DFT results

Crystal & Symmetry & Case & Functional & Remark & Calculated band-gap energy [eV] & lab value \\
\hline
Pb$_8$Se$_3$STe$_4$ & R-3m, rhombohedral & - & DFT-PBEsol & - & 0.36 & - \\
3R-WS$_2$ & R3m, rhombohedral & - & HSE06@PBE & - & 1.35 & optical gap 2.07 eV (3R) \\
Al3NPAs & P3m1 & (11-20) surface, 7.3 Å film & HSEsol & - & 2.05 & - \\
M-YTaO4 & C2/c & (010) surface, 16.6 Å film & DFT-PBEsol & - & 3.45 & bulk YTaO4 (C2/c): optical gap 5.0 eV (single crystal, absorption edge from Tauc plots of polarized transmittance) \\
BiSbTe3 & P21/m & - & PBE+D3(BJ) & doubtful: the gap is so narrow that the bands may be crossed or inverted & 0.09 & - \\
α-Ti & - & (0001) facet, 9.2 Å film & PW91 & - & 0.00 & bulk Ti (P63/mmc): band gap 0 eV (a metal, no gap) \\
Pb3SSeTe & P3m1 & - & HSE06@PBE & - & 0.57 & - \\
TaMoTe$_2$Se$_2$ & - & sheet & WC & - & 0.00 & - \\